Within PET-OMat-S (machine-learned potential), tetragonal InAl2P2Sb (No. 119) (at 4 gigapascals) is found to have a V/N of 24.1 Å3/atom.
Within DFT (PBEsol), cubic Mo6PtIr (No. 200) is found to have a V/N of 15.2 Å3/atom.
Within LAK, tetragonal CuAlSnSe4 (No. 82) is found to have a V/N of 26.3 Å3/atom.
GaCl (C2/m) was studied in optPBE-vdW, where its V/N equals 28.8 Å3/atom.
monoclinic Cd2Si2PSbAs2 (No. 5) was studied in DFT (PBEsol), where its V/N equals 24.3 Å3/atom.
rhombohedral RbSbTe2 (No. 160) was studied in r2SCAN meta-GGA, where its V/N equals 37.8 Å3/atom.
In experiments on unstrained Ti3Cu4 (I4/mmm), the volume is 13.86 Å³/atom (diffraction). Within HSE06 hybrid DFT, Ti3Cu4 (I4/mmm) (+1% uniaxial strain along [001]) is found to have a V/N of 13.9 Å3/atom.
Ba2SrZr3O9 (P3m1) was studied in OFR2 (remark: doubtful), where its V/N equals 14.5 Å3/atom.
Within MACE-MPA-0 (machine-learned potential), monoclinic Ti4PAsBiSb (No. 10) ((001)-plane biaxial strain: +1.5%) is found to have a V/N of 19.4 Å3/atom.
Within TM, orthorhombic ScAlN2 (No. 26) (+1.5% uniaxial deformation along [010]) is found to have a V/N of 11.9 Å3/atom.
orthorhombic In2Ga3BP6 (No. 25) was studied in GFN1-xTB (tight binding), where its V/N equals 21.6 Å3/atom.
tetragonal Ba3Ti2S6 (No. 139) ((001)-plane biaxial strain: -0.5%) was studied in MACE-MPA-0 (machine-learned potential), where its V/N equals 25.9 Å3/atom.
Within HSE06 hybrid DFT, monoclinic vanadium tetraphosphide (No. 15) ((100)-plane biaxial strain: -2.4%) is found to have a V/N of 14.8 Å3/atom.
Within DFT (PBEsol), Zn4SSe2Te (R3m) is found to have a V/N of 22.9 Å3/atom.
When As2Se3 (P21/c) is measured, the volume is 25.62 Å³/atom (diffraction). As2Se3 (P-3m1) was studied in r2SCAN+D4, where its V/N equals 23.4 Å3/atom.
In the lab, NbIr3 (Pm-3m) shows a volume of 14.72 Å³/atom (diffraction). Within optB88-vdW, NbIr3 (Pm-3m) is found to have a V/N of 15.2 Å3/atom.